Calculated properties

GGA-PBE gives monoclinic Sc$_5$InN$_6$ [#12] (biaxially strained by -1.6% in the (001) plane) a lattice constant a of 16.41 Å, a lattice constant b of 3.173 Å, a lattice constant c of 5.613 Å, a density of 5.081 g/cm³, a mean distance to the nearest neighbour of 2.222 Å and a shortest distance from N to its first shell of neighbours of 2.200 Å.
GGA-PBEsol gives Y3TaO7 [C2221] a lattice constant a of 7.459 Å, a lattice constant b of 10.44 Å, a lattice constant c of 7.398 Å, a density of 6.455 g/cm³, a mean distance to the nearest neighbour of 2.087 Å and a shortest distance from Y to its first shell of neighbours of 2.195 Å. Experiment gives it a = 7.424, b = 10.476, c = 7.452 Å (diffraction, on the paper's own axes).
r²SCAN predicts that orthorhombic ZrPb$_2$O$_6$ [#21] (at 1.5 GPa) has a lattice constant a of 6.009 Å, a lattice constant b of 10.79 Å, a lattice constant c of 6.906 Å, a density of 4.461 g/cm³, a mean distance to the nearest neighbour of 1.980 Å and a mean distance from the Pb site to its 4 nearest neighbours of 2.034 Å.
GGA-PBEsol predicts that trigonal YSc$_2$N$_3$ [#164] has a lattice constant a of 3.256 Å, a lattice constant c of 7.974 Å, a density of 5.008 g/cm³, a mean distance to the nearest neighbour of 2.287 Å, a shortest distance from Sc to its first shell of neighbours of 2.270 Å and a longest distance from Sc to its first shell of neighbours of 2.273 Å.
GGA-PBE predicts that hexagonal LiBaAs [#187] has a lattice constant a of 4.550 Å, a lattice constant c of 4.620 Å, a density of 4.395 g/cm³, a mean distance to the nearest neighbour of 2.917 Å, a shortest distance from Ba to its first shell of neighbours of 3.498 Å and a longest distance from Ba to its first shell of neighbours of 3.498 Å.
GGA-PBEsol gives cubic PdIn [#221] (at 10 GPa) a lattice constant a of 3.183 Å, a density of 11.39 g/cm³, a mean distance to the nearest neighbour of 2.757 Å, a shortest distance from In to its first shell of neighbours of 2.757 Å, a longest distance from In to its first shell of neighbours of 2.757 Å and a change in volume of -5.954 %. When PdIn (B2, Pm-3m) at ambient pressure is measured, a = 3.249 Å.
GGA-PBEsol predicts that Ge3Si11 [R3m] (-0.5% uniaxial strain along [0001]) has a lattice constant a of 3.879 Å, a lattice constant c of 66.04 Å, a density of 3.050 g/cm³, a mean distance to the nearest neighbour of 2.356 Å, a shortest distance from Ge to its first shell of neighbours of 2.379 Å and a longest distance from Ge to its first shell of neighbours of 2.438 Å.
GGA-PBEsol predicts that rhombohedral Al$_8$C$_3$N$_4$ [#166] (at 5 GPa) has a lattice constant a of 3.188 Å, a lattice constant c of 54.98 Å, a density of 3.170 g/cm³, a mean distance to the nearest neighbour of 1.874 Å, a shortest distance from N to its first shell of neighbours of 1.831 Å and a longest distance from N to its first shell of neighbours of 1.957 Å. When Al8C3N4 (21R, R-3m) at ambient pressure is measured, a = 3.211, c = 55.08 Å. When Al8C3N4 (R-3m) at ambient pressure is measured, the density is 3.05 g/cm³.
r²SCAN+D3(BJ) predicts that monoclinic W$_3$NbS$_4$Te$_4$ [#6] has a lattice constant a of 6.132 Å, a lattice constant b of 3.301 Å, a lattice constant c of 13.36 Å, a density of 7.880 g/cm³, a mean distance to the nearest neighbour of 2.536 Å and a β of the conventional cell of 90.20 °.
PBE+D3(BJ) predicts that tetragonal lead(IV) fluoride [#139] (at 8 GPa) has a lattice constant a of 4.234 Å, a lattice constant c of 7.173 Å, a density of 7.316 g/cm³, a mean distance to the nearest neighbour of 2.031 Å, a shortest distance from F to its first shell of neighbours of 1.975 Å and a longest distance from F to its first shell of neighbours of 2.117 Å. In the lab, PbF4 (I4/mmm) at ambient pressure shows a density of 6.7 g/cm³ (293 K). In the lab, PbF4 (SnF4 type, I4/mmm) at ambient pressure shows a = 4.247, c = 8.03 Å.
r²SCAN+D3(BJ) predicts that monoclinic HfPtTe$_4$ [#10] (at 2 GPa) has a lattice constant a of 6.152 Å, a lattice constant b of 3.979 Å, a lattice constant c of 6.681 Å, a density of 8.978 g/cm³, a mean distance to the nearest neighbour of 2.745 Å and a shortest distance from Te to its first shell of neighbours of 2.696 Å.
GGA-PBEsol predicts that monoclinic ZrNbMoN$_3$ [#11] has a lattice constant a of 5.133 Å, a lattice constant b of 5.523 Å, a lattice constant c of 5.156 Å, a density of 8.429 g/cm³, a mean distance to the nearest neighbour of 2.174 Å and a β of the conventional cell of 119.7 °.
GGA-PBEsol predicts that alpha′-CoFe (at 3 GPa) has a lattice constant a of 2.797 Å, a density of 8.708 g/cm³, a mean distance to the nearest neighbour of 2.423 Å, a shortest distance from Co to its first shell of neighbours of 2.423 Å, a longest distance from Co to its first shell of neighbours of 2.423 Å and a change in volume of -1.348 %. Measurements on CoFe (CsCl type, Pm-3m) at ambient pressure find a = 2.857 Å. Measurements on CoFe (wairauite, Pm-3m) at ambient pressure find a density of 8.2 g/cm³.
LDA predicts that orthorhombic MnSnO$_4$ [#65] has a lattice constant a of 6.380 Å, a lattice constant b of 6.467 Å, a lattice constant c of 3.028 Å, a density of 6.317 g/cm³ and a mean distance to the nearest neighbour of 1.901 Å.
GGA-PBEsol predicts that Bi2RuFeO6 [P4/mmm] has a lattice constant a of 5.554 Å, a lattice constant c of 3.839 Å, a density of 9.407 g/cm³ and a mean distance to the nearest neighbour of 2.102 Å.
PBE+U predicts that orthorhombic Er$_2$GdAl$_2$ [#58] has a lattice constant a of 8.198 Å, a lattice constant b of 8.226 Å and a lattice constant c of 7.613 Å.
GGA-PBEsol gives rhombohedral Cd$_2$SSe [#160] a lattice constant a of 4.201 Å, a lattice constant c of 20.62 Å, a density of 5.310 g/cm³ and a mean distance to the nearest neighbour of 2.546 Å.
PBE+U gives orthorhombic In$_3$CrMn$_2$O$_9$ [#63] a lattice constant a of 10.29 Å, a lattice constant b of 5.935 Å and a lattice constant c of 12.11 Å.
r²SCAN predicts that monoclinic SnSi$_3$C$_2$Ge$_2$ [#6] has a lattice constant a of 4.934 Å, a lattice constant b of 3.136 Å, a lattice constant c of 8.083 Å, a density of 4.942 g/cm³, a mean distance to the nearest neighbour of 2.084 Å and a β of the conventional cell of 91.22 °.
rev-vdW-DF2 predicts that orthorhombic Sr$_2$Pb$_2$O$_3$S [#42] (biaxially strained by +1.6% in the (001) plane) has a lattice constant a of 7.811 Å, a lattice constant b of 10.67 Å, a lattice constant c of 8.207 Å, a density of 6.504 g/cm³, a mean distance to the nearest neighbour of 2.483 Å and a shortest distance from S to its first shell of neighbours of 2.818 Å.
GGA-PBEsol gives tetragonal tantalum(V) oxide [#139] (at 5 GPa) a lattice constant a of 5.228 Å, a lattice constant c of 9.368 Å, a density of 5.732 g/cm³, a mean distance to the nearest neighbour of 1.889 Å, a shortest distance from O to its first shell of neighbours of 1.861 Å and a longest distance from O to its first shell of neighbours of 1.910 Å. When Ta2O5 (phase not stated) at ambient pressure is measured, the density is 8.2 g/cm³ (given as specific gravity).
GGA-PBE gives trigonal VNbN$_2$ [#156] (at 6 GPa) a lattice constant a of 3.070 Å, a lattice constant c of 5.713 Å, a density of 6.119 g/cm³, a mean distance to the nearest neighbour of 1.893 Å, a shortest distance from Nb to its first shell of neighbours of 2.006 Å and a longest distance from Nb to its first shell of neighbours of 2.107 Å.
GGA-PBEsol predicts that orthorhombic Pd$_2$GeSi [#26] (biaxially strained by -1.5% in the (001) plane) has a lattice constant a of 3.466 Å, a lattice constant b of 6.054 Å, a lattice constant c of 5.724 Å, a density of 8.672 g/cm³, a mean distance to the nearest neighbour of 2.453 Å and a shortest distance from Si to its first shell of neighbours of 2.426 Å.
GGA-PBE predicts that Ta$_3$AlC$_2$ MAX phase (uniaxially strained by -1% along [1$\bar{1}$00]) has a lattice constant a of 3.079 Å, a lattice constant c of 19.33 Å, a density of 12.35 g/cm³, a mean distance to the nearest neighbour of 2.303 Å, a shortest distance from C to its first shell of neighbours of 2.184 Å and a longest distance from C to its first shell of neighbours of 2.222 Å. Experiment gives unstrained Ta3AlC2 (P63/mmc) a = 3.09, c = 19.16 Å and a density of 12.2 g/cm³ (theoretical density from lattice parameters).
GGA-PBEsol predicts that monoclinic ZrVS$_4$ [#7] (nonmagnetic calculation) has a lattice constant a of 5.843 Å, a lattice constant b of 6.162 Å, a lattice constant c of 5.746 Å, a density of 4.342 g/cm³ and a mean distance to the nearest neighbour of 2.389 Å.
LDA predicts that MoPt5 [Cm] (+1% biaxial strain in the (001) plane) has a lattice constant a of 10.36 Å, a lattice constant b of 2.780 Å, a lattice constant c of 6.419 Å, a density of 19.99 g/cm³, a mean distance to the nearest neighbour of 2.686 Å and a shortest distance from Mo to its first shell of neighbours of 2.670 Å.
GGA-PBE predicts that hexagonal BaVSe$_3$ (biaxially strained by -1.5% in the (0001) plane) has a lattice constant a of 6.911 Å, a lattice constant c of 6.064 Å, a density of 5.630 g/cm³, a mean distance to the nearest neighbour of 2.708 Å, a shortest distance from Ba to its first shell of neighbours of 3.455 Å and a longest distance from Ba to its first shell of neighbours of 3.619 Å. Measurements on unstrained BaVSe3 (P63/mmc) find a = 6.999, c = 5.862 Å (295 K).
GGA-PBE gives monoclinic HfZrTi$_2$O$_8$ [#10] a lattice constant a of 6.019 Å, a lattice constant b of 3.539 Å, a lattice constant c of 6.131 Å, a density of 6.670 g/cm³, a mean distance to the nearest neighbour of 2.111 Å and a β of the conventional cell of 109.8 °.
GGA-PBEsol predicts that GaAl2As3 [P3m1] has a lattice constant a of 4.014 Å, a lattice constant c of 9.827 Å, a density of 4.221 g/cm³ and a mean distance to the nearest neighbour of 2.456 Å.
GGA-PBE predicts that rutile-type zirconium oxide has a lattice constant a of 4.903 Å, a lattice constant c of 3.266 Å, a density of 5.212 g/cm³, a mean distance to the nearest neighbour of 2.117 Å, a shortest distance from O to its first shell of neighbours of 2.117 Å and a longest distance from O to its first shell of neighbours of 2.120 Å. Experimentally, ZrO2 (phase not stated) has a density of 6.1 g/cm³ (ceramic, approximate value).
GGA-PBEsol predicts that trigonal MgZn$_3$O$_4$ [#156] (at 3 GPa) has a lattice constant a of 3.229 Å, a lattice constant c of 20.59 Å, a density of 5.081 g/cm³, a mean distance to the nearest neighbour of 1.960 Å, a shortest distance from Mg to its first shell of neighbours of 1.946 Å and a longest distance from Mg to its first shell of neighbours of 1.968 Å.
GGA-PBEsol gives Li2TaNbO6 [R-3] (-1% uniaxial strain along [11-20]) a lattice constant a of 5.158 Å, a lattice constant c of 13.77 Å, a density of 6.059 g/cm³, a mean distance to the nearest neighbour of 1.976 Å, a shortest distance from O to its first shell of neighbours of 1.974 Å and a longest distance from O to its first shell of neighbours of 1.987 Å.